{"compound": "Fe", "space_group": "I4/mmm, no. 139", "system": "+2.4% biaxial strain in the (001) plane", "method": "DFT-PBEsol", "electronic DOS in a window of about ±0.4 eV centered on the Fermi energy [states/eV per atom]": 1.492, "largest normal-mode wavenumber at the simulation cell's Brillouin-zone center [cm⁻¹]": 219.0, "maximum site-projected spin moment [μ_B]": 1.132, "strain energy Es [meV atom⁻¹]": 19.75, "direction-averaged in-plane stress σip (positive for tension) [GPa]": 11.71, "experiment": "unstrained Fe (γ (fcc)): ordered moment 0.7 μB (for Fe, precipitates in fcc copper, 1.5-4.6 K, neutron diffraction)"}
{"compound": "Y₃Sc₂InN₆", "space_group": "Cm, no. 8", "system": "-1.5% biaxial strain in the (010) plane", "method": "DFT-PBEsol", "volume [Å^3/atom]": 12.7}
{"compound": "ordered MoS₁.₅Se₀.₅", "space_group": "P3m1, no. 156", "system": "-0.5% uniaxial strain along [11-20]", "method": "DFT (LDA)", "strain energy Es [meV atom⁻¹]": 0.306, "uniaxial normal stress (compression negative) [GPa]": -1.125}
{"compound": "Mn₂BiCl", "space_group": "P3m1, no. 156", "system": "at 3 GPa", "method": "DFT (r2SCAN)", "remark": "doubtful: the gap is so narrow that the bands may be crossed or inverted", "theoretical band gap Eg [eV]": 0.08}
{"compound": "LiInSe₂", "space_group": "P3m1, no. 156", "method": "DFT-PBEsol", "calculated density [g/cm³]": 4.524, "average nearest-neighbor distance [Å]": 2.516, "cell length a [Å]": 4.172, "lattice parameter c [Å]": 6.810, "mean distance d_avg of the 4 nearest atoms from the Se site [Å]": 2.573, "experiment": "LiInSe2 (orthorhombic, Pna21): density 4.47 g/cm³"}
{"compound": "W₂ZrC₃", "space_group": "P3̄m1, no. 164", "method": "PET-MAD-S 1.6 (machine-learned potential)", "lowest zone-centre optic mode frequency (negative when imaginary) [cm⁻¹]": 104.0}
{"compound": "ordered Hf₀.₂₅Zr₀.₇₅O₂", "space_group": "Amm2, no. 38", "system": "+1.5% biaxial strain in the (001) plane", "method": "DFT-PBEsol", "volume [Å^3/atom]": 11.3}
{"compound": "MgP₂O₆", "space_group": "P4₂/mnm, no. 136", "method": "DFT-PBEsol", "static εr": 17.5}
{"compound": "CuAl₃", "space_group": "P4/mmm, no. 123", "method": "LAK", "electronic DOS in a window of about ±0.2 eV centered on the Fermi energy [states/eV per atom]": 0.282, "energy difference ΔE with respect to the C2/m phase [meV atom⁻¹]": -31.32}
{"compound": "Bi₂FeNiO₆", "space_group": "R3, no. 146", "system": "+1.5% uniaxial strain along [0001]", "method": "DFT-PBEsol", "cell length a [Å]": 5.437, "lattice parameter c [Å]": 13.37, "calculated density [g/cm³]": 9.151, "average nearest-neighbor distance [Å]": 2.005, "minimum first-shell distance around Ni [Å]": 1.980, "maximum distance from Ni to its first-shell neighbors [Å]": 2.062}
{"compound": "NdAu2Ge2", "space_group": "I4/mmm", "system": "on the lattice of NdAu2Si2", "method": "LDA+SOC", "electronic DOS in a window of about ±0.2 eV centered on the Fermi energy [states/eV per atom]": 2.548, "maximum site-projected spin moment [μ_B]": 3.221}
{"compound": "GaB3SbAs3", "space_group": "R3m", "method": "PET-OMat-S (machine-learned potential)", "formation energy from the elements [eV/atom]": 0.20}
{"compound": "TiTaNbN₃", "space_group": "C2/c, no. 15", "method": "DFT-PBEsol", "theoretical band gap Eg [eV]": 0.00}
{"compound": "Al₃CoN", "space_group": "R3m, no. 160", "method": "DFT (LDA)", "remark": "doubtful: it includes the strain energy of another functional's geometry", "formation energy from the elements [eV/atom]": -0.32}
{"compound": "B₂CS", "space_group": "R3m, no. 160", "system": "at 3 GPa", "method": "DFT (LDA)", "volume [Å^3/atom]": 8.7}
{"compound": "Ir₂Au₂Ga₃Sn₃", "space_group": "Pm, no. 6", "method": "DFT (LDA)", "mean first-shell distance ⟨R⟩ for the Sn site [Å]": 3.111}
{"compound": "K2ReI6", "space_group": "Fm-3m", "method": "DFT-PBE", "remark": "not the ground state", "magnetization M [μB/atom]": 0.33}
{"compound": "HfTa", "space_group": "P4/mmm", "method": "SCAN", "volume [Å^3/atom]": 19.4}
{"compound": "MgGeSi2N4", "space_group": "I-4", "method": "PET-OMat-S (machine-learned potential)", "second-order elastic constant C11 [GPa]": 255.8, "second-order elastic constant C12 [GPa]": 101.7, "second-order elastic constant C13 [GPa]": 135.1, "second-order elastic constant C33 [GPa]": 149.9, "second-order elastic constant C44 [GPa]": -373.8}
{"compound": "PbSiCSn", "space_group": "P3m1, no. 156", "system": "at 0.5 GPa", "method": "rev-vdW-DF2", "volumetric strain [%]": -0.746}
{"compound": "SnO2", "space_group": "P3121", "method": "DFT (LDA)", "energy difference ΔE with respect to the P3221 phase [meV atom⁻¹]": 0.00}
{"compound": "WC-type TaC", "method": "PET-OMat-S (machine-learned potential)", "volume [Å^3/atom]": 11.6, "experiment": "TaC (Fm-3m): volume 11.04 Å³/atom (diffraction)"}
{"compound": "SiSn", "space_group": "Cm", "method": "DFT (LDA)", "remark": "doubtful", "electronic DOS in a window of about ±0.2 eV centered on the Fermi energy [states/eV per atom]": 0.077}
{"compound": "NaBeAs", "space_group": "P6₃/mmc, no. 194", "system": "started as P63/mmc", "method": "DFT-PBE", "cell length a [Å]": 3.835, "lattice parameter c [Å]": 9.017, "calculated density [g/cm³]": 3.093, "average nearest-neighbor distance [Å]": 2.529, "smallest separation between any beryllium atom and another atom [Å]": 2.214, "experiment": "a = 3.82, c = 8.948 Å (diffraction), density 3.16 g/cm³ (Ni2In type, directly measured density)"}